GLLB-SC run on Sn3GeSi2N8 (space group Pm), -2.25% biaxial strain in the (001) plane finished: calculated E_g (direct) = 2.367 eV
rev-vdW-DF2 run on WMoSe3Te, isolated sheet, +1.5% uniaxial strain along the shortest lattice vector finished: calculated E_g (direct) = 1.353 eV
GW (G0W0 from PBEsol) run on cubic lanthanum aluminate, (110)-plane biaxial strain: +3% finished: calculated E_g (direct) = 4.661 eV; vs experiment: unstrained LaAlO3 (R-3c): band gap = 5.6 eV (single crystal, optical measurement)
r2SCAN run on Sn2S3Se (space group Imm2), uniaxially strained by -2.4% along [100] finished: calculated E_g (direct) = 0.820 eV
PBEsol run on Y2ScGaN4 (space group R-3m), uniaxially strained by -4.5% along [1-100] finished: calculated E_g (direct) = 1.180 eV
GW (G0W0 from PBE) run on stishovite (silica) (space group P42/mnm), applied [100]–[001] shear of +3.6% finished: calculated E_g (direct) = 8.490 eV; vs experiment: unstrained SiO2 (P42/mnm): optical gap = 8.75 eV (single crystal, 290 K, optical absorption threshold)
PW91 run on strontium nitride fluoride (space group R-3m) finished: calculated E_g (direct) = 1.569 eV
PBEsol run on Zr3Sn3N8 (space group P-6) finished: calculated E_g (direct) = 1.053 eV
HSE06@PBE run on SnSiO4 (space group R-3m), pressurized to 4 GPa finished: calculated E_g (direct) = 5.054 eV
PBEsol0 run on galena (lead sulfide) finished: calculated E_g (direct) = 1.446 eV; vs experiment: smallest direct gap = 0.41 eV (rocksalt, 300 K)
optB88-vdW run on LaScAl2O6 (space group Imm2), under uniaxial strain of +1.5% in the [001] direction, other dimensions fixed finished: calculated E_g (direct) = 3.615 eV
HSE06@PBE run on hexagonal lutetium oxide, (0001)-plane biaxial strain: -1.5% finished: calculated E_g (direct) = 5.895 eV; vs experiment: unstrained Lu2O3 (cubic, Ia-3): band gap = 5.8 eV
PBE run on PbZnSSe (space group Pmm2) finished: calculated E_g (direct) = 1.442 eV
PBEsol run on SrPbAsI (space group Pmm2), at 0.5 GPa (remark: doubtful: the gap is so narrow that the bands may be crossed or inverted) finished: calculated E_g (direct) = 1.040 eV
PW91 run on PbSnO2 (space group R3m) finished: calculated E_g (direct) = 1.321 eV
HSE06@PBE run on Bi4O4TeSe (space group Cmmm), uniaxially strained by +2% along [010] finished: calculated E_g (direct) = 1.470 eV
PBE0@PBE run on MgCdTe2 (space group P-4m2), uniaxially strained by +1.2% along [001] finished: calculated E_g (direct) = 2.922 eV
r2SCAN+D3(BJ) run on Cd5S2SeTe2 (space group R3m), -2.25% uniaxial strain along [0001] finished: calculated E_g (direct) = 0.526 eV
HSE06@PBE run on zinc silicate (space group Fd-3m) finished: calculated E_g (direct) = 4.538 eV; vs experiment: Zn2SiO4 (willemite, R-3): band gap = 5.4 eV
PBE run on SnTiO3 (space group Amm2) finished: calculated E_g (direct) = 2.028 eV
PBEsol+SOC run on GaAl3P2As2 (space group Pm), uniaxially strained by +1.6% along [001] finished: calculated E_g (direct) = 1.092 eV
r2SCAN run on PbIn2O4 (space group Cc) finished: calculated E_g (direct) = 2.899 eV
HSE06+D3(BJ) run on K3RbSeS4 (space group R3m) finished: calculated E_g (direct) = 1.786 eV
LDA run on wurtzite aluminum antimonide finished: calculated E_g (direct) = 0.908 eV; vs experiment: AlSb (F-43m): smallest direct gap = 2.2 eV
HSE06@PBE run on ZrHfO4 (space group P-4m2), (001) plane strained biaxially by +2%, remaining dimensions unchanged finished: calculated E_g (direct) = 6.066 eV
PBE0@PBE run on Ga3AlN4 (space group Cm), Cm-type order, 33% pairs of dissimilar atoms finished: calculated E_g (direct) = 3.954 eV; vs experiment: Ga3AlN4 (alloy, P63mc): band gap = 3.95 eV (film, 106 nm, 300 K, spectroscopic ellipsometry)
HSEsol run on In3PAs2 (space group P63mc) finished: calculated E_g (direct) = 0.648 eV; vs experiment: In3PAs2 (alloy, F-43m): band gap = 0.7 eV (0 K, transmission edge and photoluminescence)
HSE06@PBE run on TlGaO2 (space group Fd-3m), at 5 GPa finished: calculated E_g (direct) = 3.710 eV
GW (G0W0 from PBE) run on Ga3AlP4 (space group Pmm2), applied [100]–[010] shear of +3.38% finished: calculated E_g (direct) = 2.074 eV
PBEsol run on GeSi9 (space group I-4m2) finished: calculated E_g (direct) = 0.402 eV
WC run on Pt3TeS2Se3, isolated sheet, strained +1% along both in-plane axes finished: calculated E_g (direct) = 1.438 eV
HSE06@PBE run on Ga4NPAs2 (space group I-4), (001) plane strained biaxially by +2%, remaining dimensions unchanged finished: calculated E_g (direct) = 0.898 eV